We ran HSE on intermetallic Be8CoIrAl2 (P-4m2, No. 115) (-1% [100] uniaxial strain) (remark: doubtful: the k-points may have missed a band edge, or a crossing of bands) and found that its calculated energy gap is 0.70 eV.

We ran DFT-LDA on intermetallic Mg4AuCu2Ga (R-3m, No. 166) and found that its calculated energy gap is 0.00 eV.

When TaAs2 (tantalum diarsenide) (C2/m, No. 12) (+3% [010] uniaxial strain) is calculated with DFT-LDA, the calculated energy gap is 0.00 eV.

When Lu2S2Te (P-3m1, No. 164) is calculated with SOGGA, the calculated energy gap is 1.19 eV.

When GaAl4BSb6 (P3m1, No. 156) is calculated with HSEsol, the calculated energy gap is 0.22 eV.

We ran HSE03 on barium silver chromium telluride (BaAgCrTe3) (P2_1/m, No. 11) (ferromagnetically ordered) and found that its calculated energy gap is 0.29 eV.

We ran HSE on Cr2B (Fddd) (+3.6% biaxial strain in the (001) plane, other dimensions held) and found that its calculated energy gap is 0.00 eV. Experiment gives unstrained Cr2B (Fddd) a band gap of 0 eV (a metal, no gap).

When Tl3WO3F3 (R3, No. 146) is calculated with HSE, the calculated energy gap is 4.61 eV.

We ran GGA-PBEsol on yttrium carbide (Y3C2) (R-3m, No. 166) (+0.8% biaxial strain parallel to (11-20)) and found that its calculated energy gap is 0.00 eV.

When RbKCl2F12 (R-3, No. 148) is calculated with r²SCAN, the calculated energy gap is 3.56 eV.

When Ti2IrGa3 (R-3m) is calculated with PBEsol+DMFT, the calculated energy gap is 0.00 eV.

We ran rMGGAC on Cs3KAg2As2 (Pm) (on the lattice of Cs3KAg2P2) and found that its calculated energy gap is 1.47 eV.